Calculated properties

Formula	Symmetry	Case	Method	Result	measured
NaLiSiH6	F-43m	+0.5% [111] uniaxial strain	PBEsol+D3(BJ)	volume per atom 9.0 A^3/atom	-
wurtzite cadmium telluride	P63mc	-	PBE+rVV10L	C33 65.50 GPa; C44 10.12 GPa; Poisson's ratio from the Hill-averaged bulk and shear moduli 0.356; longitudinal wave velocity of the polycrystalline aggregate 3.101 km/s; vt (polycrystal) 1.467 km/s; θD from the mean sound velocity 149.6 K	CdTe (F-43m): Poisson's ratio = 0.4; CdTe (sphalerite, F-43m): Debye temperature = 164 K (0 K); CdTe (zincblende, F-43m): longitudinal speed of sound = 3.4 km/s (300 K), transverse speed of sound = 1.7 km/s (300 K)
tellurium	Pmma	-	PBE	unit cell dimension a 9.070 Å; b lattice parameter 3.187 Å; c-axis length 4.511 Å; volumetric mass density 6.501 g cm⁻³	Te (hcp): density = 6240 kg/m³
Mn2FeAs3	Pm	-	PBE	maximum local spin moment 2.220 Bohr magnetons	-
SbTe2	-	2D sheet	PBEsol	mean nearest-neighbor separation 2.966 Å; thickness d from the bottommost to the topmost atom 3.693 Å; unit cell dimension a 4.020 Å; mean distance d_avg of the 6 nearest atoms from the Sb site 2.966 Å	-
Cs2MnS2	Ibam	-2% uniaxial strain along [001]	PBE	unit cell dimension a 7.531 Å; b lattice parameter 14.01 Å; c-axis length 6.395 Å; volumetric mass density 3.788 g cm⁻³; mean nearest-neighbor separation 2.869 Å; shortest bond length from S to its first coordination sphere 2.445 Å	Cs2MnS2 (Ibam): a = 7.589, b = 13.781, c = 6.414 Å (diffraction, on the paper's own axes)
W4Ag	Fmmm	-	EAM (force field)	volume per atom 16.4 A^3/atom	-
ScTiN2	P4/mmm	P4/mmm order with 67% unlike pairs	PET-OMat-S (machine-learned potential)	volume per atom 10.5 A^3/atom	-